DFT results

Compound, Space group, System, measured, Theory, Remark, Result
TaPt4S10, C2/m, -1% biaxial strain in the (100) plane, -, PBE+D3(BJ), -, length of lattice vector a 21.05 Å; length of lattice vector b 3.505 Å; c lattice constant 7.843 Å; density 7.878 g/cc; avg. NN distance r_NN 2.395 Å; shortest S–X distance (X in the first shell) 2.374 Å
4H-SiC, P63mc, at 2.5 GPa, SiC (R3m) at ambient pressure: volume 10.36 Å³/atom (diffraction), Tersoff (force field), -, V/N 10.2 Å^3/atom
SnZnO2, P4mm, -, -, PBE+D3(BJ), doubtful, m_e* 0.32 m0
ZnAu3, R-3m, -, -, DFT (LDA), -, density of states within about 0.2 eV of the Fermi energy 0.286 states/eV per atom; mean Fermi velocity ⟨v_F⟩ 10.36 10⁵ m/s
TiS2, P-3m1, +1% biaxial strain in the (0001) plane, -, GFN1-xTB (tight binding), doubtful: it relaxed to a cell whose proportions differ from the given one's by over 8%; without LO-TO splitting, maximum zone-center phonon frequency (no LO-TO splitting) 308 cm-1
PtGeSeTe, R3m, -, -, DFT-PBEsol, -, density of states within about 0.2 eV of the Fermi energy 0.489 states/eV per atom; mean Fermi velocity ⟨v_F⟩ 9.267 10⁵ m/s
SnSi3Ge4, Amm2, +2.4% biaxial strain in the (001) plane, -, DFT-r2SCAN, -, length of lattice vector a 4.115 Å; length of lattice vector b 8.243 Å; c lattice constant 11.18 Å; density 4.323 g/cc; avg. NN distance r_NN 2.449 Å; shortest Ge–X distance (X in the first shell) 2.403 Å
AlIn3O6, Cm, at 4 GPa, -, DFT-PBE, -, length of lattice vector a 12.96 Å; length of lattice vector b 3.289 Å; c lattice constant 6.057 Å; density 6.053 g/cc; avg. NN distance r_NN 1.967 Å; average distance from the In site to the atoms in its nearest-neighbour shell 2.164 Å
In3Sb2As, P3m1, +2.25% shear strain between [0001] and [11-20], -, revPBE, -, calculated electronic band gap 0.00 eV
Bi2O2Te, I4/mmm, -, -, revTPSS, doubtful: it includes the strain energy of another functional's geometry, formation energy -1.01 eV/atom
VSSe, -, "freestanding sheet, -1% biaxial strain in its plane", -, PBE+U, doubtful, EA 6.20 eV
AlRe2, I4/mmm, -, -, MS2, -, V/N 14.1 Å^3/atom
Ti2ZrHfS8, Cmm2, -, -, DFT-PBE, without LO-TO splitting, maximum zone-center phonon frequency (no LO-TO splitting) 394 cm-1
MgZn4O5, Imm2, -, -, MACE-MPA-0 (machine-learned potential), -, V/N 12.4 Å^3/atom
Cd3AsSb, Pm-3m, -, -, SevenNet-0 (machine-learned potential), -, V/N 29.3 Å^3/atom
Nb5N6, P63/mcm, -, -, LAK, doubtful, density of states within about 0.4 eV of the Fermi energy 0.279 states/eV per atom
Fe2Co4InPb, R-3m, -, -, DFT-PBE, -, magnetic moment per atom 1.38 μB/atom
Zr2VWS8, -, sheet, -, DFT-PBEsol, not the ground state, length of lattice vector a 6.795 Å; length of lattice vector b 11.81 Å; avg. NN distance r_NN 2.421 Å; geometric thickness (center to center of the outermost atoms) 3.060 Å
Sn3SiGe4, R3, -1% biaxial strain in the (0001) plane, -, GFN1-xTB (tight binding), -, V/N 23.5 Å^3/atom
GaInN2, P3m1, -1.5% uniaxial strain along [1-100], -, PET-MAD-S 1.6 (machine-learned potential), without LO-TO splitting, maximum zone-center phonon frequency (no LO-TO splitting) 665 cm-1
cubic RbGeBr3, Pm-3m, -, -, DFT (LDA), -, G_H 15.04 GPa; modulus of elasticity (Hill average) 38.48 GPa; elastic constant C11 66.24 GPa; elastic constant C12 10.45 GPa; elastic constant C44 9.69 GPa
rock-salt LiCl, Fm-3m, -, "band gap 9.5 eV (rock-salt, approximate)", GW (G0W0@PBE), -, calculated minimum direct band gap 9.142 eV
wurtzite CdSe, -, -, band gap 1.75 eV (n-type), HSE06@PBE, -, calculated minimum direct band gap 1.517 eV
3C-GaP, -, -, "shear modulus 56.5 GPa, Young's modulus 140 GPa, C11 141.2 GPa (cubic ZnS structure), C12 62.5 GPa (cubic, single crystal), C44 70.47 GPa (single crystal, 300 K), Poisson's ratio 0.31 (single crystal)", DFT-PBE, -, G_H 49.08 GPa; modulus of elasticity (Hill average) 122.0 GPa; elastic constant C11 125.2 GPa; elastic constant C12 55.88 GPa; elastic constant C44 62.00 GPa; Poisson's ratio (Voigt–Reuss–Hill average) 0.243
Sr5Co2MnO10, Cm, -, -, PBE+U, -, formation energy -2.43 eV/atom
MnRuCo2Pt2Ni2, P4/mmm, -, -, DFT-r2SCAN, -, density of states within about 0.4 eV of the Fermi energy 0.752 states/eV per atom; spin polarisation near the Fermi level -18.53 %; largest local spin magnetic moment μ_spin 3.684 Bohr magnetons
Ni5PtCo2, P4/mmm, -, -, PET-OMat-S (machine-learned potential), -, G_H 94.61 GPa; modulus of elasticity (Hill average) 242.6 GPa; elastic constant C11 268.7 GPa; elastic constant C12 142.9 GPa; elastic constant C13 147.0 GPa; elastic constant C33 257.3 GPa
L10 NiFe, P4/mmm, +1.6% uniaxial strain along [001], unstrained NiFe (P4/mmm): volume 11.49 Å³/atom (diffraction), r²SCAN+rVV10, -, V/N 11.1 Å^3/atom
Ti2SiGe3, C222, -, -, MACE-MPA-0 (machine-learned potential), -, total-energy difference E − E(ordered C2) -0.174 meV per atom
TiSr2GeO6, Fm-3m, -, -, DFT-PBE, doubtful, m_e* 1.67 m0
WTaCN, P4/mmm, -, -, PET-OMat-S (machine-learned potential), -, formation energy -0.24 eV/atom
AuNi3Ge6, R-3m, -, -, DFT-PBE, -, length of lattice vector a 3.964 Å; c lattice constant 35.80 Å